Simulation summary

With r2SCAN+rVV10, we obtain for P42/nmc tetragonal Hf₀.₅Zr₀.₅O₂:(Nb,N), Nb on 12.5% of cation sites, N on 6.25% of anion sites (stress-free, Hf₁₄Zr₁₄Nb₄O₆₀N₄ SQS supercell, one configuration) a cell volume per cation of 33.44 Å^3.

With ωB97M-V//ωB97X-D3(BJ), we obtain for gaseous MoCl(CO)4 (name: tetracarbonylchloromolybdenum) an E(anion//anion) − E(anion//neutral) of -0.33 eV.

Calculations on CH₂CH(CH₂)O* → CH₂CH(CH)O* + H* on Ir(211) with RPBE//rev-vdW-DF2 (remark: not checked against measurements) yield an energy change of the surface reaction, each species adsorbed on its own of 0.09 eV.

With ωB97M-V//ωB97X-D3(BJ), we obtain for gaseous NbMe3⁺ (cation of: trimethylniobium) a ground-state multiplicity of 2.

Calculations on β-Ga2O3 (C2/m) with Sb on 1.67% of the Ga sites (6.3×10²⁰ cm⁻³) (periodic array of neutral dopants, site beside 6 O, at the undoped r2SCAN lattice, site symmetry m, no spin-orbit coupling) with LAK on r2SCAN geometries (remark: not checked against measurements; another form is close in energy, and other methods may prefer it) yield a calculated mean energy of the Sb s level in the gap (above the valence band edge) of 2.40 eV, a calculated bottom of the Sb s level in the gap (above the valence band edge) of 2.29 eV, a calculated top of the Sb s level in the gap (above the valence band edge) of 2.42 eV, a filling of the Sb s level in the gap of 100 % and a share on Sb of the Sb s level in the gap of 35 %.

With HSE06 (relaxed in HSE06), we obtain for H interstitial in amorphous InGaZnO₄ (cooling rate 270 K/ps) (remark: a learned potential made the glass; not checked against measurements; leaves out levels buried in the valence band; some of its traps are shallow in r2SCAN, and may ionise in a larger cell) a standard deviation over sites of the filled Kohn-Sham defect level (charge -1, as a hydroxyl beside two trapped electrons) of 0.36 eV.

Calculations on the reaction Si-O + HF → Si-F + H-O of one molecule with one Si-O bond in Si₃₀C₁₀O₅₅H₃₀ supercell representing OSG (SiCOH) with 1 terminal methyl per 3 Si (a single typical 1.6 Å bond between the attacked Si (bound to 4 O) and the leaving O (bound to 2 Si, bond angle 164°)) with r2SCAN+rVV10 (remark: not checked against measurements; the glass is a bond-switching model) yield a relative energy ΔE of the reactant complex (free gas + empty glass = 0) of -0.48 eV.

Calculations on tetragonal (P42/nmc) Hf0.5Zr0.5O2 with Gd on 3.12% of the cation sites and F on 1.56% of the anion sites (stress-free, one quasi-random Zr16Hf15GdO63F cell) with r2SCAN+rVV10 yield a mass density of 8.235 g cm⁻³ and an effective frequency of the polar phonons of 167 cm-1.

Calculations on the BH₃/monoclinic ZrO₂(1̄11) adsorption system, bare surface (intact molecule, surface coverage 0.75 nm^-2) with r2SCAN+rVV10 yield a shortest bond from adsorbate B to surface Zr of 2.75 Å, a shortest bond from adsorbate H to surface Zr of 2.14 Å, a shortest bond from adsorbate B to surface O of 1.48 Å and a largest B-H bond length change, adsorbed minus free molecule of 0.085 Å.

With DFT-PBEsol, we obtain for Hf at the Co position in cubic CoSi (P2₁3) (remark: not checked against measurements; may not be converged with the cell's size) a formation energy relative to the most stable Hf site in the extreme Co-rich limit, where a native defect has zero formation energy of 3.99 eV, a formation energy relative to the most stable Hf site in the extreme Si-rich limit, where a native defect has zero formation energy of 0.00 eV and a formation energy relative to the most stable Hf site, at the midpoint of the chemical potential range of 1.95 eV.

With ωB97M-V//ωB97X-D3(BJ), we obtain for the gas-phase dissociative ionization e⁻ + RuMeCl3 → RuMeCl2 + Cl⁺ + 2 e⁻ (remark: not checked against measurements; a ground state's spin is unsure) a thermochemical onset at 0 K of 15.48 eV.

With r2SCAN ΔSCF on r2SCAN+rVV10 geometries, we obtain for a surface Ni atom (bonded to 6 Si, and to Ru of the adsorbate; 1.5 Å below the adsorbate-free surface's top heavy atom) beside reacted RuO4 (split into O3Ru (on Ni and Si) and O (on Si)) on clean (010) face of orthorhombic NiSi (Pnma, shortest axis b) (adsorption density 0.89 nm⁻²) (remark: its lab check passed, but had no case like this; the thin slab distorts; the surface is metastable, as it has a lower form; other products may be lower) a ΔBE(Ni 2p3/2) vs. the substrate peak of -0.26 eV, a Ni 2p3/2 BE shift from the substrate line (initial-state part only) of -0.23 eV and a final-state term of ΔE_B(Ni 2p3/2) relative to the substrate peak of -0.03 eV.

With r2SCAN+rVV10, we obtain for an inhibitor layer of butyl(dimethylamino)dimethylsilane (bound by SiMe2(nBu)(NMe2) → SiC8H20N* + ½ H2) on bare copper(111) (0.7 molecules per nm² in a 1.48 nm² surface cell) a fraction of the surface shadowed by the molecules' van der Waals spheres of 0.39, a largest opening diameter of 6.5 Å and a mean vertical distance from the surface to the molecules' topmost atoms of 5.4 Å.

Calculations on the gas-phase ion-pair formation e⁻ + SiCl(OMe)2 → Si(OMe)2⁺ + Cl⁻ + e⁻ with r2SCAN-D4//ωB97X-D3(BJ) (remark: not checked against measurements) yield a thermochemical onset at 0 K of 7.74 eV.

With r2SCAN+rVV10, we obtain for ZrO₂ (polar orthorhombic, No. 29) doped with Lu and Nb on 12.5% and 12.5% of the cation sites respectively (zero external stress, one Zr₂₄Lu₄Nb₄O₆₄ SQS supercell, one domain, index 1 for the long axis and 3 for the polar axis, pointing along P relative to fluorite) (remark: not checked against measurements) a piezo coefficient d33 of -2.8 pm/V, a piezo coefficient d31 of -4.5 pm/V, a piezo coefficient d32 of -3.1 pm/V, a piezo coefficient d15 of -3.8 pm/V, a piezo coefficient d24 of 9.7 pm/V and a film piezoelectric modulus d33,f under substrate clamping, along c of -5.02 pm/V.

With r2SCAN-D4//ωB97X-D3(BJ), we obtain for the gas-phase dissociative electron attachment e⁻ + ZnMe(OSiH3) → Zn(OSiH3) + CH3⁻ (remark: not checked against measurements) a thermochemical onset at 0 K of 3.21 eV.

Calculations on the reaction of HF with NbO(OH)₂–ONbO(OH)₂ (model compound for Nb₂O₅) that cleaves the Nb–O linkage in aqueous solution (plus 3 explicit H2O, etchant conc. 1 M, route beginning with attachment of the incoming group to the metal) with PBE0-D3(BJ)/SMD//B3LYP-D4 (remark: this method missed its lab check; includes the metal's uptake of water; the metal may hold too few waters; forms with a further bridge, which can be much lower, were left out) yield a ΔG(separated reactants → reactant complex) at 25 °C of 8.8 kJ/mol, a Gibbs free energy of the first transition state (Nb-F bond formation and 2 H transfers) relative to the separated reactants at 25 °C of 31.3 kJ/mol, a Gibbs energy with respect to the infinitely separated reactants of the intermediate with the bond intact and a new group other than water coordinated to the metal at 25 °C of -18.4 kJ/mol and a G_rel of the product complex (25 °C, reference: infinitely separated reactants) of -7.5 kJ/mol.

With r2SCAN on r2SCAN+rVV10 geometries, we obtain for a surface Mo atom (bonded to H and 10 Mo, and to C of the adsorbate; level with the adsorbate-free surface's top heavy atom; one of 2 alike) beside intact adsorbed RuCp2 on clean (110) surface of molybdenum (adsorption density 0.89 nm⁻²) (remark: partly dissociated, with a bond stretched by over 18%) a ground-state partial charge on Mo from Bader analysis of 0.13 e and a Mo Bader charge (core-hole state, incl. hole charge) of -0.32 e.

Experiment gives Ag (P63/mmc) a = 2.886, c = 10 Å (diffraction). Calculations on 4H-Ag (P6₃/mmc) with DFT-r2SCAN yield a unit-cell edge length a of 2.9008 Å and a lattice parameter c of 9.5038 Å.

With PBEsol (partly with r2SCAN force constants) + T-matrix and Boltzmann transport, we obtain for Fe in an interstitial position in rocksalt MgO (RTA at 300 K, q = +2, S = 4/2, n_def = 1×10²⁰ cm⁻³, without phonon–carrier scattering) (remark: the same calculation in r2SCAN missed its lab check on dopants that give free carriers; the defect's scattering is probably a little low; leaves out scattering by the defect's spin or reorientation) a vibrational frequency below which modes carry 50% of the phonon heat flux of 6.2 THz and a mean free path below which phonons carry 50% of the heat of 19 nm.

With DLPNO-CCSD(T)/CBS//B3LYP-D4 plus ωB97M-V/SMD solvation, we obtain for the attack of H₃PO₄(aq) that breaks the Si–N bond of Si(OH)₃-NH₂ (a cluster representing silicon nitride) (1 further explicit water, etchant at 1 mol/L, associative path) (remark: this method missed its lab check; the change with temperature is unreliable; ωB97M-V's Si-N barriers are far below those from measured etch rates) a log10(k_Eyring/s⁻¹) per bond at 80 °C with 1 mol/L etchant of 9.1 and a log10(k_Eyring/s⁻¹) per bond at 160 °C with 1 mol/L etchant of 10.0.

With DFT-r2SCAN, we obtain for Sc-substituted polar orthorhombic Hf₀.₅Zr₀.₅O₂ with Sc on 6.25% of cation sites and 1.56% of the O sites vacant to compensate it ((111) thin film under -1% biaxial strain, one quasirandom Hf₁₅Zr₁₅Sc₂O₆₃ supercell) (remark: not checked against measurements) an orientationally averaged static dielectric constant, clamped cell of 22.6, an out-of-plane static relative permittivity of the film, strain-clamped of 22.9, an average high-frequency dielectric constant ε_∞ of 4.83, a static dielectric constant along the long a axis at fixed strain of 19.7, a static dielectric tensor component ε_22 at constant strain of 23.8 and an ε_cc(0) at fixed strain, c being the polar axis of 24.2.

With r2SCAN+rVV10, we obtain for w-ZnO:Be with Be at 25% of cation sites ((0001) thin film under 0% biaxial strain, one quasirandom Zn₃₆Be₁₂O₄₈ supercell) (remark: the same calculation in HSE06 missed its lab check) a calculated band gap (counting any defect levels) of 2.1 eV.

With ωB97M(2)//PBE0-D3(BJ), we obtain for the gas-phase reaction CH3C(CH2)CH3 → CH3C(CH2)CH2 + H an enthalpy of reaction at 298 K of 375.2 kJ/mol.

With DFT-r2SCAN, we obtain for interstitial H next to interstitial H in 2H-WS2 (P63/mmc) (2H polytype, at the measured lattice, charge 0, C2h symmetry, local vibrational mode: the 2nd highest of 5, mainly a rattling of the whole H2 molecule) an E_kin(atom)/E_kin(mode) for the other of the two H atoms in the defect of 0.47, a proportion of the vibrational mode's kinetic energy carried by one atom of the defect's hydrogen pair of 0.47 and an angle between the c axis and the displacement of the other of the two H atoms in the defect of 7 degrees.

Calculations on the 180° polarization domain wall on (112̄0) in wurtzite-structure Al₀.₇₅₀Ga₀.₂₅₀N (inversion domain boundary of armchair type, one random atomic arrangement on 240 sites, no configurational averaging) with HSE06 on r2SCAN+rVV10 geometries (remark: not checked against measurements) yield a DW energy of 314 mJ/m² and a mean energy barrier for one-step propagation of a planar domain wall of 308 mJ/m².

With HSE06-D3(BJ)//r2SCAN+rVV10, we obtain for the etch step (*O)2SiF2 + HF(g) + H2O(g) → (*O)SiF3 + *OH + H2O(g) (HF breaking the Si-O back bond, with H2O as the proton's relay) on amorphous SiO2 with 4.1 OH per nm² (at a site where one Si atom starts bonded to F at 1.58, F at 1.58, O at 1.59, O at 1.61 Å, 1.45 nm² cell) (remark: r2SCAN+rVV10 missed its lab check on barriers; a better way to the gas may need less; one patch of a glass that a learned potential made; one site of one small amorphous model; the reference surface relaxed to a lower form; the surface is metastable, as it has a lower form) an E_a,overall (largest rise from any state to a later one, incl. desorption) of 0.90 eV.

With r2SCAN+rVV10, we obtain for the tetragonal polymorph of HfO₂ (P42/nmc) (coherent with the (101) plane of the polar phase at +2% biaxial strain, in its own most stable orientation) (remark: the tetragonal cell is distorted, and is tetragonal only on average) a mass density of 10.473 g cm⁻³ and an effective frequency of the polar phonons of 226 cm-1.

With r2SCAN+rVV10, we obtain for the band of the rock of CH3 bonded to C (the 2nd highest in wavenumber of 3 such; 2 modes per cell) at the reacting site after the step N-H* + Hf(NEtMe)4 → N-Hf(NEtMe)3* + HNEtMe on β-Si3N4(0001) with 6.0 NH2 and 6.0 NH per nm² (1.5 nm² cell) (remark: such values missed their lab check in r2SCAN+rVV10; the product may have lower forms) a harmonic frequency ω of the band's lowest-frequency mode of 889 cm-1 and a harmonic wavenumber of the highest mode in the band of 901 cm-1.

With PBE0-D3(BJ)//ωB97X-D3(BJ), we obtain for the gas-phase ion-pair dissociation e⁻ + MoOCl(NH₂) → MoO(NH₂)⁺ + Cl⁻ + e⁻ (remark: not checked against measurements; a ground state's spin is unsure) a thermochemical onset at 0 K of 8.52 eV.

Calculations on AlH(CH₃)Cl* → AlHCl* + CH₃* on Al/Sc-terminated Al₃Sc(111) with RPBE//rev-vdW-DF2 yield a forward activation barrier from the adsorbed reactant of 0.75 eV and a transition-state energy referenced to the vapour-phase reactant of -0.27 eV.

Calculations on a Zn atom (neighbours O at 1.95, 1.96, 1.99 and 2.00 Å; nearest metal Zn at 3.04 Å; 2.65 Å from the defect) at interstitial H (charge 0; as H on metal; nearest metals Ga at 1.8 Å, Zn at 2.6 Å, Zn at 2.7 Å, Ga at 2.7 Å and In at 3.1 Å) in In-Ga-Zn oxide (amorphous, 5:1:6 metal atomic ratio) with HSE06 on r2SCAN geometries (remark: a learned potential made the glass; this form is never the stable one in HSE06) yield a s-projected atomic spin population (PAW sphere) of -0.002 electrons, an on-site p spin magnetisation within the PAW radius of -0.002 electrons and a n_d↑ − n_d↓ in the atom's PAW sphere of 0.001 electrons.